Computed values

CsTi3S6 (P-31m); DFT (PBE); computed band gap: 0.0 eV
zinc blende BP; HSE06 hybrid DFT; computed band gap: 2.0 eV; vs experiment: band gap 2.0 eV (300 K)
ErTmIr2 (Fm-3m); r2SCAN meta-GGA (remark: 4f levels left out); computed band gap: 0.0 eV
NaLiCl2 (R-3m); DD-RSH-CAM; computed band gap: 9.2 eV
ScAlN2 (P63mc); HSE06 hybrid DFT; computed band gap: 4.2 eV
Zr2GaAl2Sn (Pmma); r2SCAN meta-GGA; computed band gap: 0.0 eV
Cu3Au-type Nb3Si; r2SCAN meta-GGA; computed band gap: 0.0 eV; vs experiment: band gap 0 eV (Cu3Au type, a metal, no gap)
Rb6Ba3P4S16 (P-42m); r2SCAN+rVV10; computed band gap: 2.6 eV